{"formula": "zircon-type HoVO₄", "xc": "revPBE", "formation energy [eV atom⁻¹]": -2.91}
{"formula": "1T-VSe₂", "xc": "RPBE", "formation energy [eV atom⁻¹]": -0.65}
{"formula": "rutile MgF₂", "xc": "vdW-DF3-opt2", "formation energy [eV atom⁻¹]": -3.71, "observed": "formation enthalpy = -1123.4 kJ/mol (298 K)"}
{"formula": "downeyite (SeO₂)", "xc": "PBE0", "formation energy [eV atom⁻¹]": -0.62, "observed": "formation enthalpy = -230 kJ/mol (298 K)"}
{"formula": "hexagonal Pd₂Ge", "sg": "P6̄2m", "xc": "r2SCAN+D4", "formation energy [eV atom⁻¹]": -0.54}
{"formula": "Pb₃(B₃O₇)(NO₃)", "sg": "Pnma", "xc": "SCAN", "formation energy [eV atom⁻¹]": -1.70}
{"formula": "In(OH)₃", "sg": "R3̄", "xc": "HSE", "formation energy [eV atom⁻¹]": -1.30, "observed": "In(OH)3 (Im-3): formation enthalpy = -895 kJ/mol (298 K)"}
{"formula": "BiSeI", "sg": "Pnma", "xc": "revPBE", "remark": "it relaxed far from the starting structure", "formation energy [eV atom⁻¹]": -0.42, "observed": "formation enthalpy = -102.7 kJ/mol (powder, 298 K, EMF of concentration cells)"}
{"formula": "Na₂Ti₂As₂O", "sg": "I4/mmm", "xc": "r2SCAN+rVV10", "formation energy [eV atom⁻¹]": -1.45}
{"formula": "LaFe4Sb12", "sg": "Im-3", "xc": "HSE06, corrected for spin-orbit coupling", "formation energy [eV atom⁻¹]": -0.08}
{"formula": "monoclinic double perovskite Sr₂InNbO₆", "xc": "DFT-LDA", "formation energy [eV atom⁻¹]": -2.97}
{"formula": "A15 V₃Ga", "xc": "SCAN", "formation energy [eV atom⁻¹]": -0.27}
{"formula": "Ti3AlC2", "sg": "P63/mmc", "xc": "revPBE", "formation energy [eV atom⁻¹]": -0.76}
{"formula": "KV₂O₄(IO₃)₃", "sg": "Ima2", "xc": "HSE", "formation energy [eV atom⁻¹]": -1.12}
{"formula": "rock-salt ZrC", "xc": "r²SCAN", "formation energy [eV atom⁻¹]": -1.00, "observed": "formation enthalpy = -47.7 kcal/mol (298 K)"}
{"formula": "LuNiC₂", "sg": "Amm2", "xc": "BLYP", "formation energy [eV atom⁻¹]": -0.29}
{"formula": "zinc-blende MgS", "xc": "vdW-DF3-opt2", "formation energy [eV atom⁻¹]": -1.51, "observed": "MgS (Fm-3m): formation enthalpy = -346 kJ/mol (298.15 K)"}
{"formula": "Ba₄Cu₃Ge₂₀", "sg": "Pm3̄n", "xc": "optB88-vdW", "formation energy [eV atom⁻¹]": -0.32}
{"formula": "ZrSeS", "sg": "P3m1", "xc": "r2SCANh", "formation energy [eV atom⁻¹]": -1.73}
{"formula": "GdAgGe", "sg": "P6̄2m", "xc": "r²SCAN", "formation energy [eV atom⁻¹]": -0.67}
{"formula": "orthorhombic perovskite LaGaO₃", "xc": "r²SCAN", "formation energy [eV atom⁻¹]": -2.94}
{"formula": "ilmenite FeTiO₃", "sg": "R3̄", "xc": "RPBE", "formation energy [eV atom⁻¹]": -2.06, "observed": "formation enthalpy = -288.5 kcal/mol (ilmenite)"}
{"formula": "WOCl₄", "sg": "I4", "xc": "r2SCAN, corrected for spin-orbit coupling", "formation energy [eV atom⁻¹]": -1.38, "observed": "formation enthalpy = -671 kJ/mol (298 K)"}
{"formula": "α-ThC₂", "sg": "C2/c", "xc": "PET-OMat (a learned potential that was trained on PBE), at its own relaxed structure and not DFT's", "formation energy [eV atom⁻¹]": -0.25, "observed": "formation enthalpy = -117.2 kJ/mol (monoclinic, 298 K)"}
{"formula": "Pd2In3", "sg": "P-3m1", "xc": "GGA-PBEsol", "formation energy [eV atom⁻¹]": -0.50, "observed": "formation enthalpy = -285 kJ/mol (300 K, high-temperature direct drop calorimetry)"}
{"formula": "Rb3Ti3O(PO4)3(P2O7)", "sg": "Pca21", "xc": "MS2", "formation energy [eV atom⁻¹]": -2.62}
{"formula": "CsGdCdSe₃", "sg": "Cmcm", "xc": "r2SCAN+D3", "formation energy [eV atom⁻¹]": -1.60}
{"formula": "KPb₂Cl₅", "sg": "P2₁/c", "xc": "HSEsol", "remark": "it relaxed far from the starting structure", "formation energy [eV atom⁻¹]": -1.47}
{"formula": "CdGeP₂ chalcopyrite", "xc": "HSE", "formation energy [eV atom⁻¹]": -0.16, "observed": "formation enthalpy = -97.2 kJ/mol, or -0.252 eV/atom"}
{"formula": "YGa₂", "sg": "P6/mmm", "xc": "B3LYP", "formation energy [eV atom⁻¹]": -0.70, "observed": "formation enthalpy = -204 kJ/mol (give or take 0.024, by direct synthesis calorimetry)"}
{"formula": "half-Heusler DyNiSb", "xc": "AM05", "formation energy [eV atom⁻¹]": -0.94}
{"formula": "Tm₂CdS₄", "sg": "Fd3̄m", "xc": "BEEF-vdW", "formation energy [eV atom⁻¹]": -1.72}